How well do first-principles methods describe Ca2RuO4 (Pbca)?

### Volume
| source | value | notes |
|---|---|---|
| hybrid DFT (HSE06) | 12.7 Å³/atom | calculated |
| r2SCAN+rVV10 | 12.43 Å³/atom | calculated |
| DFT (r2SCAN) | 12.74 Å³/atom | calculated |
| measured | 12.69 Å³/atom | diffraction |

### Lattice thermal conductivity at 300 K
| source | value | notes |
|---|---|---|
| DFT (r2SCAN) | 6.7 W/(m K) | calculated |
| measured | 5.1 W/(m K) | thermal conductivity, single crystal, in the basal plane, 295 K |
| measured | 1.8 W/(m K) | thermal conductivity, single crystal, along c, 295 K, time-domain thermoreflectance |

### Debye temperature
| source | value | notes |
|---|---|---|
| DFT (r2SCAN) | 476 K | calculated |
| measured | 400 K | orthorhombic S-Pbca layered perovskite, single crystal, calorimetric, relaxation calorimetry |

### Néel temperature
| source | value | notes |
|---|---|---|
| DFT (r2SCAN) | 43 K | calculated |
| measured | 113 K | from the magnetic susceptibility, on a single crystal |
| measured | 110 K | A-centered mode, dominant in stoichiometric compound, neutron diffraction |